DFT results

SrMg2N2 [P-3m1]
functional: PBE0
calculated bandgap: 3.46 eV

ZnTe [P63mc], P63mc starting geometry (form 2)
functional: Stillinger-Weber (force field)
ΔE relative to P63mc (form 1): 0.01 meV per atom

Zr2Ti2Si3Ge [Pm], [100], [001] shear strain component = +2.25%
functional: DFT (PBEsol)
average nearest-neighbor distance: 2.547 Å
shortest Ti–neighbor distance in the first coordination shell: 2.560 Å
maximum first-shell Ti–neighbour separation r_max: 2.841 Å

orthorhombic ZnGeN2 [Pna21], +1.5% biaxial strain in the (001) plane
functional: DFT (PBEsol)
directionally averaged hole effective mass (harmonic mean): 0.416 m_0
strain energy Es: 5.678 meV per atom
avg. in-plane stress (+ = tension): 5.647 GPa

Co3PdPt3 [R3]
functional: AM05
net magnetic moment μ: 1.01 μB/atom

HfTe2 [P-3m1], -3% uniaxial strain parallel to [1-100]
functional: PBE+D3(BJ)
average strain perpendicular to the loading direction: 0.610 %

HfZrO4 [P21/c], +1.12% shear strain between [001] and [010]
functional: SevenNet-l3i5 (machine-learned potential)
strain energy Es: 0.822 meV per atom
shearing stress (τ): 1.804 GPa

TaMoO4, ultrathin sheet, biaxial in-plane strain ε = -1.5%
functional: DFT (PBEsol)
density of states within about 0.2 eV of the Fermi energy: 0.323 states/eV per atom
strain energy Es: 11.54 meV per atom
mean in-plane 2D stress (positive = tensile): -5.110 N/m

VNbN2 [P-3m1]
functional: MACE-MPA-0 (machine-learned potential)
remark: without LO-TO splitting
highest-frequency Γ mode without LO–TO splitting: 482 cm⁻¹

Sr3As4 [Fdd2], constrained to the Sr3P4 lattice
functional: DFT (r2SCAN)
average electron effective mass: 0.34 m_0

W2Co [Fmmm]
functional: DFT (PBEsol)
theoretical density: 17.20 g/cm³
average nearest-neighbor distance: 2.536 Å
lattice constant a: 3.532 Å
lattice parameter b: 3.955 Å
c-axis lattice parameter: 11.80 Å
average W-site bond length (8 nearest neighbors): 2.632 Å

Ti4Si3Ge [P2/m], +0.8% uniaxial strain along [001]
functional: DFT (PBEsol)
average volume per atom: 14.6 Å³/atom

NbPtSe4 [P21/m]
functional: rev-vdW-DF2
average Nb-site bond length (6 nearest neighbors): 2.626 Å

InAlSb2 [P-4m2]
functional: HSE06@PBE
calculated direct band gap: 0.866 eV

SnSi3O8 [C2]
functional: HSE06@PBE
calculated bandgap: 5.43 eV

V2RuCoSi2 [Pmn21]
functional: DFT (PBE)
density of states within about 0.4 eV of the Fermi energy: 0.921 states/eV per atom

RbOH [Cmcm], biaxial ε∥ = -1%, (001) plane
functional: PET-OMat-S+D3(BJ) (machine-learned potential)
lowest ω_opt(Γ) (< 0 if imaginary): -221.7 cm⁻¹

Co3NiSi8 [I4/mmm], +1.5% uniaxial strain along [110]
functional: DFT (PBE)
average strain perpendicular to the loading direction: -0.452 %

TaSnC2 [P63mc], at 5 GPa
functional: DFT (PBEsol)
average volume per atom: 14.6 Å³/atom

HgCu7S6Te2 [P3m1]
functional: SevenNet-0 (machine-learned potential)
lowest ω_opt(Γ) (< 0 if imaginary): 14.36 cm⁻¹

La2TiMnS6 [Fm-3m]
functional: DFT (PBEsol)
density of states within about 0.2 eV of the Fermi energy: 0.429 states/eV per atom
spin polarization ratio near the Fermi energy: -18.06 %
largest atomic spin magnetic moment: 2.688 Bohr magnetons

CsGaS2-mC16 [C2/c], +2.4% biaxial strain in the (001) plane
functional: DFT (PBE)
calculated bandgap: 2.93 eV

Ge2BiSbS5 [Cm], -0.5% uniaxial strain parallel to [001]
functional: PET-OMat-S (machine-learned potential)
average volume per atom: 25.4 Å³/atom

6H-ZnS, P63mc starting geometry (form 1)
functional: MACE-MPA-0 (machine-learned potential)
bulk modulus K: 70 GPa
measured: ZnS (sphalerite, F-43m): bulk modulus 77.1 GPa (298 K, adiabatic)

Mo2S3Se, ultrathin sheet, biaxial in-plane strain ε = -1.2%
functional: GFN1-xTB (tight binding)
calculated direct band gap: 1.545 eV

Sr2CaO3 [P-3m1]
functional: GW (G0W0@PBE)
calculated direct band gap: 5.447 eV

NaScZn4P4 [P2/m]
functional: DFT (r2SCAN)
average electron effective mass: 0.36 m_0

BiSb3S2Te4 [R3m], biaxial ε∥ = -2.4%, (001) plane
functional: PBE+D3(BJ)
lattice strain Δd/d0 of the (001) planes: 2.655 %

ZnSnPSb [Pmm2]
functional: DFT (r2SCAN)
average volume per atom: 26.8 Å³/atom

TiZrN2 [P-6m2]
functional: DFT (LDA)
average volume per atom: 10.4 Å³/atom

MgV2O4 [Imma], [100], [001] shear strain component = +4.5%
functional: DFT (PBE)
density of states within about 0.4 eV of the Fermi energy: 0.427 states/eV per atom
spin polarization ratio near the Fermi energy: 92.39 %
largest atomic spin magnetic moment: 2.039 Bohr magnetons
strain energy Es: 5.608 meV per atom
shearing stress (τ): 3.727 GPa
measured: unstrained MgV2O4 (tetragonally distorted spinel, I-4m2): ordered moment 0.47 μB (for V, neutron diffraction)

BaSiS2F2 [Pmn21], constrained to the PbSiS2F2 lattice
functional: DFT (LDA)
calculated bandgap: 2.04 eV